{"compound": "Ni3PdSe6", "space_group": "R3", "system": "point defect V_Se⁰ (site 2 of 2), periodic cell with 30 atoms", "method": "DFT-PBEsol", "DOS near EF (about ±0.4 eV) [states/eV per atom]": 0.605}
{"compound": "La2Zn4Ga3Sn", "space_group": "C222", "system": "Zr substituting for La, 1 in 6", "method": "SOGGA", "DOS near EF (about ±0.4 eV) [states/eV per atom]": 0.286}
{"compound": "InPt2Ba5", "space_group": "Fmmm", "method": "DFT-HSE06", "DOS near EF (about ±0.4 eV) [states/eV per atom]": 0.602}
{"compound": "tetragonal CuSrO2", "system": "point defect Ag_Cu, 1-in-8 replacement", "method": "DFT-PBEsol", "DOS near EF (about ±0.4 eV) [states/eV per atom]": 0.205}
{"compound": "MoWNbTa", "space_group": "F-43m", "system": "point defect V_Ta⁰, periodic cell with 32 atoms", "method": "TPSS", "DOS near EF (about ±0.4 eV) [states/eV per atom]": 0.769}
{"compound": "Co4FeZr", "space_group": "F-43m", "method": "vdW-DF-cx", "DOS near EF (about ±0.4 eV) [states/eV per atom]": 1.287, "spin polarisation in the vicinity of the Fermi level [%]": -64.65, "highest spin moment of any atom [Bohr magnetons]": 2.777}
{"compound": "Ba4Se2IBr", "space_group": "P2/m", "system": "point defect H_i⁰, periodic cell with 32 atoms", "method": "DFT-r2SCAN", "DOS near EF (about ±0.4 eV) [states/eV per atom]": 0.421}
{"compound": "HfTiCrN3", "space_group": "P3m1", "system": "point defect V_Hf⁰, periodic cell with 24 atoms", "method": "MN15-L", "remark": "not the ground state", "DOS near EF (about ±0.4 eV) [states/eV per atom]": 0.242, "spin polarisation in the vicinity of the Fermi level [%]": 0.56, "highest spin moment of any atom [Bohr magnetons]": 3.062}
{"compound": "IrNiSi", "space_group": "F-43m", "system": "Zn substituting for Si, 1 in 8", "method": "r2SCAN+SOC", "DOS near EF (about ±0.4 eV) [states/eV per atom]": 0.497}
{"compound": "Mg2Y3Sc", "space_group": "P4/mmm", "system": "neutral Sc-on-Mg antisite, 54-atom cell", "method": "DFT-PBEsol", "DOS near EF (about ±0.4 eV) [states/eV per atom]": 1.321}
{"compound": "Ir4Mo11Cd", "space_group": "P1", "system": "dopant pair: middle", "method": "DFT-HSE06", "DOS near EF (about ±0.4 eV) [states/eV per atom]": 0.714}
{"compound": "theta-CuAl2", "space_group": "I4/mcm", "system": "point defect Cd_Cu, doped with 6.25% cadmium", "method": "DFT-r2SCAN", "DOS near EF (about ±0.4 eV) [states/eV per atom]": 0.323}
{"compound": "TaTi3C2", "space_group": "R-3m", "method": "TPSS", "DOS near EF (about ±0.4 eV) [states/eV per atom]": 0.676}
{"compound": "AlGa5N3As3", "space_group": "P3m1", "system": "point defect Zn_Ga (site 5 of 5), 1-in-15 replacement", "method": "DFT-PBEsol", "remark": "doubtful: the cell isn't fully relaxed", "DOS near EF (about ±0.4 eV) [states/eV per atom]": 0.118}
{"compound": "Re3Ta3S11Cl", "space_group": "P-1", "system": "dopants far apart", "method": "r2SCAN+D3(BJ)", "DOS near EF (about ±0.4 eV) [states/eV per atom]": 0.228, "energy change ΔE on forming the pair from isolated defects [eV]": 0.112}
{"compound": "SnNb2", "space_group": "I4/mmm", "method": "r2SCAN+D3(BJ)-ATM+SOC", "DOS near EF (about ±0.4 eV) [states/eV per atom]": 0.489}
{"compound": "CuSc4C2Sb", "space_group": "P-6m2", "system": "point defect V_C⁰, periodic cell with 32 atoms", "method": "DFT-r2SCAN", "DOS near EF (about ±0.4 eV) [states/eV per atom]": 0.573}
{"compound": "NiCo2ScC", "space_group": "P4/mmm", "system": "point defect V_Ni⁰, periodic cell with 30 atoms", "method": "optB88-vdW", "DOS near EF (about ±0.4 eV) [states/eV per atom]": 0.606}
{"compound": "Co7FeTi8", "space_group": "I4/mmm", "system": "dopants on nearby sites", "method": "DFT-PBEsol", "DOS near EF (about ±0.4 eV) [states/eV per atom]": 1.025, "spin polarisation in the vicinity of the Fermi level [%]": 17.15, "total magnetization of the cell [Bohr magnetons]": 11, "highest spin moment of any atom [Bohr magnetons]": 0.930, "energy change ΔE on forming the pair from isolated defects [eV]": 0.007}
{"compound": "AlFeCo2", "space_group": "Fm-3m", "method": "r2SCAN+rVV10", "DOS near EF (about ±0.4 eV) [states/eV per atom]": 0.382, "spin polarisation in the vicinity of the Fermi level [%]": -3.92, "highest spin moment of any atom [Bohr magnetons]": 2.945, "experiment": "CoFe0.5Al0.5 (Pm-3m): ordered moment 2.68 μB (film, 10 nm, for Fe, 300 K, XMCD sum rules)"}
{"compound": "MoW2Ge2Si4", "space_group": "Fmm2", "method": "DFT-PBEsol", "DOS near EF (about ±0.4 eV) [states/eV per atom]": 0.173}
{"compound": "Al4AuPt", "space_group": "P4/mmm", "system": "point defect V_Al⁰, periodic cell with 24 atoms", "method": "MS-B86bl", "DOS near EF (about ±0.4 eV) [states/eV per atom]": 0.344}
{"compound": "Al4NiCo3", "space_group": "P4/mmm", "method": "MS1", "DOS near EF (about ±0.4 eV) [states/eV per atom]": 0.337, "spin polarisation in the vicinity of the Fermi level [%]": 23.04, "highest spin moment of any atom [Bohr magnetons]": 0.554}
{"compound": "Nb2TaMo3W3", "space_group": "Cm", "method": "r2SCAN+D3(BJ)", "DOS near EF (about ±0.4 eV) [states/eV per atom]": 0.468}